At the DFT-r2SCAN level, Na3LiCu4S4 (C2/m) shows a volume per atom of 17.0 Å³/atom.

At the DFT-r2SCAN level, Ge7S3Se4 (R3m, rhombohedral) (remark: doubtful: it relaxed to a cell whose proportions differ from the given one's by over 8%) shows a volume per atom of 22.8 Å³/atom.

At the DFT-r2SCAN level, Cu3Au-type Ni3Sn shows a volume per atom of 12.5 Å³/atom. Experiment gives it a volume of 13.03 Å³/atom (diffraction).

According to rVV10, Bi4Se4Br3Cl (Cm, monoclinic) has a volume per atom of 31.8 Å³/atom.

According to MACE-MPA-0 (machine-learned potential), TaNb3As2P2 (Cm, monoclinic) (under biaxial strain of -3.6% in the (001) plane) has a volume per atom of 15.8 Å³/atom.

At the PET-MAD-S 1.6 (machine-learned potential) level, rock-salt SrO (Fm-3m) (-1.6% uniaxial strain along [111]) shows a volume per atom of 17.1 Å³/atom. As measured, unstrained SrO (Fm-3m) has a volume of 17.18 Å³/atom (diffraction).

At the DFT-HSE06 level, MgSnO3 (Amm2) shows a volume per atom of 16.7 Å³/atom.

At the DFT-r2SCAN level, Hf2ZrNi (P4/mmm, tetragonal) shows a volume per atom of 19.0 Å³/atom.

At the MACE-MPA-0 (machine-learned potential) level, NaCdPO4 (I-4, tetragonal) (under biaxial strain of +1.5% in the (100) plane) shows a volume per atom of 16.3 Å³/atom. Experimentally, unstrained NaCdPO4 (Pna21) has a volume of 12.71 Å³/atom (diffraction).

According to PET-OMat-S (machine-learned potential), KRhSe2 (P-3m1, trigonal) has a volume per atom of 23.7 Å³/atom.

At the DFT-PBEsol level, L12 MnPt3 (Pm-3m) (+2% biaxial strain in the (111) plane) shows a volume per atom of 14.9 Å³/atom. Measurements on unstrained MnPt3 (Pm-3m) find a volume of 14.80 Å³/atom (diffraction).

At the DFT-r2SCAN level, epsilon-Cu3Sn (Pmmn, orthorhombic) (under biaxial strain of -1.2% in the (010) plane) shows a volume per atom of 13.9 Å³/atom. In the lab, unstrained Cu3Sn (Pmmn) shows a volume of 14.05 Å³/atom (diffraction).

At the DFT-r2SCAN level, GaInSb2Te6 (Imm2, orthorhombic) shows a volume per atom of 30.5 Å³/atom.

According to optB88-vdW, Lu2Ti2O7 (C2/m, monoclinic) (uniaxial [001] strain of +3%) has a volume per atom of 14.6 Å³/atom.

According to r²SCAN+D3(BJ)-ATM, Mg2H2O3 (P-3m1, trigonal) (uniaxial [11-20] strain of -2%) has a volume per atom of 8.3 Å³/atom.

At the r²SCAN+D3(BJ) level, GeP (R-3m, rhombohedral) shows a volume per atom of 21.6 Å³/atom. In the lab, GeP (C2/m) shows a volume of 20.75 Å³/atom (90 K, diffraction).

According to DFT-r2SCAN, RbLi2As (R3m) has a volume per atom of 27.1 Å³/atom.

At the TM level, TaB4 (P63/mmc) shows a volume per atom of 8.6 Å³/atom.

According to DFT-PBEsol, NaSc2BiO6 (R3, rhombohedral) (at 8 GPa) has a volume per atom of 12.0 Å³/atom.

According to DFT-HSE06, LuGaSe2 (R-3m) has a volume per atom of 25.9 Å³/atom.

According to SOGGA11, Hf3SnO8 (P2, monoclinic) has a volume per atom of 12.4 Å³/atom.

At the revTPSS level, GaAl3As4 (P-43m, cubic) (under biaxial strain of +3% in the (001) plane) shows a volume per atom of 23.6 Å³/atom.

At the DFT-PBEsol level, LiTe (P-1) shows a volume per atom of 26.7 Å³/atom.

At the DFT-PBEsol level, TiTaC (R3m) shows a volume per atom of 13.2 Å³/atom.